Calculated properties

Li2CrO3 in C2/c, (001) surface, 4.7 Å film | GGA-PBE | IP: 3.43 eV
SbSBr in Pnma, no. 62 | PBE+D3(BJ) | lattice parameter a: 8.178 Å | unit cell dimension b: 3.930 Å | lattice parameter c: 9.730 Å; vs measured: a = 8.2, b = 3.95, c = 9.7 Å (diffraction, on the paper's own axes)